{"compound": "Rh2O3(II)-type In2O3", "system": "(010) plane strained biaxially by -3%", "method": "r²SCAN", "remark": "without LO-TO splitting", "top optical phonon [cm⁻¹]": 652, "expt.": "In2O3 (Ia-3): highest zone-centre phonon 636 cm⁻¹ (at 10 K, by Raman spectroscopy, on a single crystal)"}
{"compound": "NiAu2CuSn2", "space_group": "Immm", "system": "16 GPa", "method": "GGA-PBEsol", "remark": "without LO-TO splitting", "top optical phonon [cm⁻¹]": 237}
{"compound": "Au3AgCu2", "space_group": "P4/mmm", "method": "HSE", "remark": "without LO-TO splitting", "top optical phonon [cm⁻¹]": 186}
{"compound": "Hg2SnTe2Se2", "space_group": "P2", "system": "6 GPa", "method": "PET-OMat-S (machine-learned potential)", "remark": "without LO-TO splitting", "top optical phonon [cm⁻¹]": 212}
{"compound": "SrYGa2", "space_group": "Amm2", "method": "GGA-PBEsol", "remark": "without LO-TO splitting", "top optical phonon [cm⁻¹]": 195}
{"compound": "YCo2Si2", "space_group": "I4/mmm", "method": "HSE", "remark": "without LO-TO splitting", "top optical phonon [cm⁻¹]": 430}
{"compound": "Sr6Ca2N4Se", "space_group": "R3m", "system": "(0001) plane strained biaxially by -0.8%", "method": "GGA-PBEsol", "remark": "without LO-TO splitting", "top optical phonon [cm⁻¹]": 446}
{"compound": "LaYRu2Co2B4", "space_group": "C222", "system": "[100] axis strained uniaxially by +1.5%", "method": "r²SCAN", "remark": "without LO-TO splitting", "top optical phonon [cm⁻¹]": 724}